Formula  Space group  Case  experimental value  Theory  Average volume per atom [Å³ per atom]
VTa$_{2}$Si$_{2}$C$_{5}$  P3m1, trigonal  -  -  hybrid DFT (HSE06)  11.9
IrRh7  Fm-3m  -  -  DFT-PBEsol  13.6
beta-Ga$_{2}$O$_{3}$  -  -  volume 10.44 Å³/atom (273 K, diffraction)  DFT (r2SCAN)  10.5
AuAgMgCa  Cm, monoclinic  -  -  PET-OMat-S (machine-learned potential)  22.6
Zn$_{3}$Mo  Pm$\bar{3}$m, cubic  -  -  hybrid DFT (HSE06)  14.2
PdCo$_{4}$  Immm, orthorhombic  -  -  PET-OMat-S (machine-learned potential)  11.9
MoAlB4  P6/mmm  -2.4% uniaxial strain along [1-100]  -  DFT-PBEsol  8.4
ordered HgS$_{0.75}$Te$_{0.25}$  Pmn2$_{1}$, orthorhombic  -  -  PBEsol+D3(BJ)  27.3
ordered Zr$_{0.75}$Ti$_{0.25}$O$_{2}$  P$\bar{4}$3m, cubic  biaxial ε$_{∥}$ = +0.8%, (001) plane  -  AM05  10.9
GaCo$_{2}$Sc$_{3}$  P4/mmm, tetragonal  -3.6% [001] uniaxial strain  -  DFT-PBEsol  15.6
TiNb2B6  R-3m  -  -  HISS+SOC  8.8
SnNaKF$_{6}$  P312, trigonal  -  SnNaKF6 (Pna21): volume 15.98 Å³/atom (diffraction)  hybrid DFT (HSE06)  17.9
orthorhombic Sb2Se3  Pnma  -  volume 26.92 Å³/atom (diffraction)  r²SCAN+D3(BJ)  27.7
ordered Ta$_{0.5}$Nb$_{0.5}$Ni$_{2}$Al$_{3}$  I4/mmm, tetragonal  -  -  PET-OMat-S (machine-learned potential)  13.6
Rb$_{4}$HCl$_{2}$Br  P2/m, monoclinic  +0.5% [100] uniaxial strain  -  vdW-DF3-opt1  34.2
Cu$_{4}$NiIr  P4/mmm, tetragonal  -  -  DFT (LDA)  11.4